DFT results

Mn2CoSn (F-43m), +2% biaxial strain in the (111) plane, other dimensions held
functional: MACE-MPA-0 (machine-learned potential)
lowest optical phonon at the zone centre (negative if imaginary): 134.4 cm⁻¹

Zn₂CdMgS₄ (I-42m, no. 121), -1.5% strain applied along the [110] axis
functional: r2SCAN
lattice constant a: 5.508 Å
lattice constant c: 11.37 Å
density: 3.811 g/cm³
mean distance to the nearest neighbour: 2.379 Å
shortest distance from Zn to its first shell of neighbours: 2.345 Å
longest distance from Zn to its first shell of neighbours: 2.352 Å

Ga₃Al₃Ni₄V₂ (I4/mmm, no. 139)
functional: HSE06
volume: 12.5 Å³/atom

ordered Ga₀.₂Al₀.₈P (I-4m2, no. 119)
functional: MACE-MPA-0 (machine-learned potential)
lowest optical phonon at the zone centre (negative if imaginary): 87.72 cm⁻¹

Br₂ICl (C2/m, no. 12)
functional: PET-OMAD-S+D3(BJ) (machine-learned potential)
energy of formation: -0.44 eV/atom

AcBaO₂I (I4mm, no. 107)
functional: HSE06
calculated band gap: 4.43 eV

Al₄PAs₂Sb (Pmm2, no. 25)
functional: LDA
calculated smallest direct gap: 0.682 eV

ordered Mg₀.₂₅Zn₀.₇₅O (R3m, no. 160)
functional: r2SCAN
lattice constant a: 3.223 Å
lattice constant c: 31.48 Å
density: 5.002 g/cm³
mean distance to the nearest neighbour: 1.969 Å

Ge₃As₄ (Fd-3m, no. 227)
functional: LDA
energy of formation: 0.23 eV/atom

In3ScAl2Sb6 (Pmm2)
functional: HSE06
energy of formation: -0.30 eV/atom

CdBe2S3 (I-4m2)
functional: PBEsol
elastic constant C33: 136.9 GPa
elastic constant C44: 46.49 GPa
Poisson's ratio (Hill average): 0.294
longitudinal speed of sound in a polycrystal: 6.101 km/s
transverse speed of sound in a polycrystal: 3.296 km/s
elastic Debye temperature: 424.0 K

Zn2ZrTi (P4mm)
functional: OFR2
energy of formation: -0.15 eV/atom

VPd (P4/mmm)
functional: LDA
elastic Debye temperature: 477.6 K

CsO (Cmce), +2.25% uniaxial strain along [010], other dimensions held
functional: r2SCAN
energy relative to the unstrained cell: 1.660 meV/atom
uniaxial stress, positive in tension: 0.882 GPa

ordered Sn₀.₂₅Ge₀.₁₂₅Si₀.₆₂₅ (P3m1, no. 156), under biaxial strain of +1.6% in the (0001) plane, other dimensions fixed
functional: r2SCAN
mean distance to the nearest neighbour: 2.474 Å
shortest distance from Ge to its first shell of neighbours: 2.427 Å
longest distance from Ge to its first shell of neighbours: 2.498 Å

Ru₄AlTa (F-43m, no. 216)
functional: PBEsol
lowest optical phonon at the zone centre (negative if imaginary): -95.70 cm⁻¹

MgS (P6₃mc, no. 186)
functional: MACE-MPA-0 (machine-learned potential)
lowest optical phonon at the zone centre (negative if imaginary): 35.09 cm⁻¹

Ta4Al3 (P6/mmm)
functional: PBEsol
bulk modulus: 181 GPa

ordered Ga₀.₄Al₀.₆As (Cm, no. 8), uniaxial [100] strain of -2.4%, laterally clamped
functional: HSE06
calculated smallest direct gap: 2.198 eV
energy relative to the unstrained cell: 6.344 meV/atom
uniaxial stress, positive in tension: -3.744 GPa

Cu₂YMg (P6₃/mmc, no. 194)
functional: MS-B86bl
volume: 18.7 Å³/atom

BaGeF₄ (Amm2, no. 38)
functional: PBEsol
remark: without LO-TO splitting
top optical phonon: 385 cm-1

Sc₂PBi (P6₃/mmc, no. 194), under biaxial strain of +1.5% in the (11-20) plane, other dimensions fixed
functional: r2SCAN
calculated band gap: 0.00 eV

Ti₅Sc (P-62m, no. 189)
functional: HSE06
density of states within about 0.2 eV of the Fermi level: 0.543 states/eV per atom
shear modulus (Hill average): 63.63 GPa
Young's modulus (Hill average): 160.0 GPa
elastic constant C11: 195.4 GPa
elastic constant C12: 71.75 GPa
elastic constant C13: 69.27 GPa

InCaCl₃ (Cmcm, no. 63)
functional: LDA
transverse speed of sound in a polycrystal: 1.870 km/s
elastic Debye temperature: 211.0 K

AlLaF₆ (Fm-3m, no. 225)
functional: AM05
lowest optical phonon at the zone centre (negative if imaginary): -39.52 cm⁻¹

Pd5Al (P4/mmm)
functional: r2SCAN
density: 10.57 g/cm³
mean distance to the nearest neighbour: 2.660 Å
lattice constant a: 2.827 Å
lattice constant c: 10.99 Å
mean distance from the Pd site to its 12 nearest neighbours: 2.774 Å

Ga₃InAs₃Sb (Pm, no. 6)
functional: r2SCAN
mean distance from the As site to its 4 nearest neighbours: 2.533 Å

FeSi-type RuSi (P213), +3% uniaxial strain along [001]
functional: HSE06
calculated band gap: 0.58 eV
measured: unstrained RuSi (P213): band gap 0.26 eV (electrical transport)

ordered AlP₀.₆₂₅Sb₀.₃₇₅ (Pm, no. 6), +1.5% biaxial strain parallel to (010)
functional: PBEsol
volume: 23.8 Å³/atom

SnCrO₂ (P6₃/mmc, no. 194)
functional: HISS
volume: 13.1 Å³/atom

In₄AlP₄Sb (P1, no. 1)
functional: HSE06
density: 4.651 g/cm³
mean distance to the nearest neighbour: 2.495 Å
lattice constant a: 5.946 Å
lattice constant b: 7.241 Å
lattice constant c: 7.268 Å
mean distance from In to its 4 nearest neighbours: 2.606 Å

AlInZnTe₄ (I-4, no. 82)
functional: DD-RSH-CAM
calculated smallest direct gap: 2.116 eV